Simulation summary

YSc2N3 (C2/m), Ga substituting for Sc, 1 in 10 / PBEsol / lattice constant a 5.644 Å / lattice constant b 9.745 Å / lattice constant c 3.239 Å / mean distance from the doped site to its 6 nearest neighbours 2.306 Å / change in volume per atom -0.551 %
rhombohedral InGaO3 (R-3), silicon-for-gallium substitution, 25% Si doping / PBEsol / lattice constant a 5.203 Å / lattice constant c 14.28 Å / mean distance from the doped site to its 6 nearest neighbours 1.846 Å / change in volume per atom -0.366 %
rhombohedral B3N2P (R32) / PBE+D3(BJ) / lattice constant a 4.435 Å / lattice constant c 26.26 Å
tetragonal ordered PbSe0.5Te0.5 (P4/mmm) / LDA / lattice constant a 4.391 Å / lattice constant c 6.199 Å / density 8.628 g/cm³ / mean distance to the nearest neighbour 3.099 Å / mean distance from Pb to its 6 nearest neighbours 3.103 Å
monoclinic ordered WGe0.5Si1.5 (P2/m) / r2SCAN / lattice constant a 4.564 Å / lattice constant b 4.585 Å / lattice constant c 7.936 Å
orthorhombic CuBiSCl2 (Cmcm), zirconium-for-bismuth substitution, 25% Zr doping / r2SCAN+D3(BJ) / lattice constant a 4.033 Å / lattice constant b 12.38 Å / lattice constant c 8.357 Å / mean distance from the doped site to its 4 nearest neighbours 2.679 Å / change in volume per atom -2.063 %
monoclinic ordered Sc0.6In0.4N (C2/m) / PBEsol / lattice constant a 10.56 Å / lattice constant b 3.227 Å / lattice constant c 7.871 Å
rhombohedral PdAu (R-3m), silver-for-gold substitution, +0.8% biaxial strain in the (0001) plane (cubic {111}), 6.25% Ag substitution / PBEsol / lattice constant a 2.840 Å / lattice constant c 13.60 Å / mean distance from the doped site to its 12 nearest neighbours 2.814 Å / change in volume per atom -0.120 %
ScInAl2N4 (I-4), Sn substituting for In, 1 in 4 / r2SCAN / lattice constant a 4.707 Å / lattice constant c 9.103 Å / mean distance from the doped site to its 4 nearest neighbours 2.179 Å / change in volume per atom 0.742 %
Mg5S4Se (I-4m2) / PBEsol / lattice constant a 4.039 Å / lattice constant c 28.46 Å
LaMnSi2 (Cmcm) / PBEsol / lattice constant a 4.109 Å / lattice constant b 17.53 Å / lattice constant c 3.990 Å / density 5.778 g/cm³ / mean distance to the nearest neighbour 2.538 Å / shortest distance between two atoms 2.343 Å; vs lab value: a = 4.191, b = 17.68, c = 4.073 Å (powder X-ray diffraction, on the paper's own axes)
trigonal ordered GaSe0.75S0.25 (P3m1), carbon-for-gallium substitution (site 4 of 4), 1-in-16 doping, with +2% equibiaxial strain parallel to (0001) / PBE+D3(BJ) / lattice constant a 3.813 Å / lattice constant c 15.29 Å / mean distance from the doped site to its 4 nearest neighbours 2.114 Å / change in volume per atom -1.669 %